formula  case  method  calculated minimum direct band gap [eV]  experiment
orthorhombic alpha-CuSCN  structure relaxed at the r²SCAN level  PBEsol-1/2  3.47  CuSCN (rhombohedral beta-CuSCN, R3m): smallest direct gap = 3.84 eV (film, UV-vis absorption)